Simulation summary

compound & symmetry & method & result & expt. \\
\hline
MgAg4Al & Amm2 & r²SCAN & electric field gradient Vzz at Mg -0.27 ×10²¹ V/m²; η of the EFG at Mg 0.25; absolute value of the nuclear quadrupole coupling constant of magnesium 1.29 MHz; highest Mg NQR frequency 0.383 MHz; electric field gradient Vzz at Al 0.36 ×10²¹ V/m²; η of the EFG at Al 0.32 & - \\
orthorhombic Mg1 Si3 Y1 & Cmcm, #63 & r²SCAN & Drude plasma frequency 4.46 eV; RMS Fermi velocity 6.12 ×10⁵ m/s; bulk resistivity × electron mean free path 16.4 ×10⁻¹⁶ Ω m²; lowest Drude plasma frequency 4.05 eV; ħω_p (max) 4.83 eV; figure of merit ρλ along the optimal transport axis 14.4 ×10⁻¹⁶ Ω m² & - \\
monoclinic Mg1 O5 Ti2 & P2_1, #4 & r²SCAN & average volume per atom 11.3 A^3/atom & Mg1 O5 Ti2 (Cmcm): volume 11.37 Å³/atom (diffraction) \\
monoclinic Cl8 Fe2 Rh1 & Cm, #8 & r2SCAN+U+rVV10 shifted to the HSE06 gap & calculated energy difference ΔE (absorption onset minus band gap) 0.12 eV; direct absorption edge (α = 10 μm⁻¹) 1.40 eV; optical absorption coefficient for vertical transitions at a wavelength of 589 nm 4.5 per μm; ideal solar cell efficiency for a 0.5 μm thick absorber with direct absorption only 24.3 % & - \\
tetragonal Cu1 Rh4 Ti3 & P4/mmm, #123 & r²SCAN & interband contribution to ε2 at 3 eV 29; interband contribution to ε2 at 5 eV 12 & - \\
CsZn2(BO3)Cl2 & R32 & r²SCAN & pressure coefficient of the band gap dE_g/dP 72.0 meV/GPa; calculated bandgap volume deformation potential αV -2.22 eV; calculated direct-gap volume deformation potential aV -1.86 eV; B 30.9 GPa & - \\
orthorhombic Ca1 Cr1 H5 & Pnma, #62 & r²SCAN & average volume per atom 8.9 A^3/atom & - \\
trigonal Hg1 I1 In1 Te1 & P3m1, #156 & r2SCAN+rVV10 shifted to the HSE06 gap & n⊥c (λ = 589 nm) 3.09; nc(589 nm) 3.53 & - \\
tetragonal Ge1 Ir4 Ti1 Zn2 & P4/mmm, #123 & r²SCAN & electronic DOS at the Fermi energy 0.26 per eV per atom & - \\
Ag2GeF7 & C2/c & HSE06 & calculated energy band gap 1.44 eV & - \\
rhombohedral Ba1 Ca2 Pd9 & R-3m, #166 & r²SCAN & electronic DOS at the Fermi energy 0.76 per eV per atom & - \\
triclinic Ca5 Cu2 Ir2 O12 & P1, #1 & r²SCAN & hull distance 91 meV per atom; E_coh per atom 5.13 eV/atom; D_calc 5.59 g/cm³; formation energy E_f calculated with spin–orbit coupling (SOC) -1.968 eV/atom; cohesive energy per atom with spin-orbit coupling (SOC) 5.07 eV/atom & - \\
orthorhombic Ag1 S4 Sb1 Sc1 & Imma, #74 & r²SCAN & elastic constant C11 96.7 GPa; elastic constant C12 42.0 GPa; elastic constant C13 54.0 GPa; elastic constant C22 98.5 GPa; elastic constant C23 66.2 GPa; elastic constant C33 92.7 GPa & - \\
Lu3RuO7 & Amm2 & r²SCAN & effective mass of electrons along the crystallographic a axis 2.2 m₀; electron effective mass along [010] 6.1 m₀; electron mass parallel to the c-axis 9.6 m₀ & - \\
tetragonal B2 Ge1 Mn5 & I4/mcm, #140 & r²SCAN & number of 3d electrons per manganese atom in filled states 5.8; barycentre of the filled part of the Mn 3d band referenced to the Fermi energy -2.52 eV; number of 4s electrons per germanium atom in filled states 1.4; barycentre of the filled part of the Ge 4s band referenced to the Fermi energy -10.04 eV; number of 4p electrons per germanium atom in filled states 3.3; barycentre of the filled part of the Ge 4p band referenced to the Fermi energy -4.20 eV & - \\
La3FeC3 & Cmcm & r²SCAN & worst-axis resistivity scaling figure of merit ρ0 × λ 74.8 ×10⁻¹⁶ Ω m² & - \\